{"formula": "GdBi (gadolinium bismuthide)", "sg": "P4/mmm", "xc": "r2SCAN", "volume [Å^3/atom]": 29}
{"formula": "BaGa2O4", "sg": "P21/m", "xc": "r2SCAN", "volume [Å^3/atom]": 13}
{"formula": "Al7Cu2Y3", "sg": "R-3m", "xc": "r2SCAN", "volume [Å^3/atom]": 18}
{"formula": "InCdAsS", "sg": "R3m", "xc": "vdW-DF-cx", "volume [Å^3/atom]": 27}
{"formula": "Ag2HgSnSe4", "sg": "I-4", "xc": "optB86b-vdW", "volume [Å^3/atom]": 28, "observed": "Ag2HgSnSe4 (Pmn21): volume = 27.13 Å³/atom (diffraction)"}
{"formula": "Co4Ca2Ge3P", "sg": "P4mm", "xc": "r²SCAN+rVV10", "volume [Å^3/atom]": 15}
{"formula": "MgCu2SiSe2S2", "sg": "C2", "xc": "r2SCAN", "volume [Å^3/atom]": 20}
{"formula": "HgAg2GeTe2S2", "sg": "C2", "xc": "r2SCAN", "volume [Å^3/atom]": 28}
{"formula": "Sc2CoGe2", "sg": "C2/m", "xc": "r2SCAN", "volume [Å^3/atom]": 17}
{"formula": "Zr3Ni34O40", "sg": "I4/mmm", "xc": "r²SCAN+U", "volume [Å^3/atom]": 10}
{"formula": "Sn2BaS3", "sg": "P2_1/m", "xc": "r²SCAN+rVV10", "volume [Å^3/atom]": 27, "observed": "volume = 26.70 Å³/atom (diffraction)"}
{"formula": "defect chalcopyrite manganese gallium selenide", "xc": "r²SCAN+rVV10", "volume [Å^3/atom]": 25, "observed": "volume = 24.76 Å³/atom (diffraction)"}
{"formula": "Sc4C2As", "sg": "Cmcm", "xc": "r2SCAN", "volume [Å^3/atom]": 16}
{"formula": "HfSc4N4", "sg": "I4/m", "xc": "r2SCAN", "volume [Å^3/atom]": 13}
{"formula": "Cr2Ru", "sg": "Fd-3m", "xc": "r2SCAN", "volume [Å^3/atom]": 12}
{"formula": "LiNbO3-type magnesium metastannate", "xc": "r2SCAN", "volume [Å^3/atom]": 11}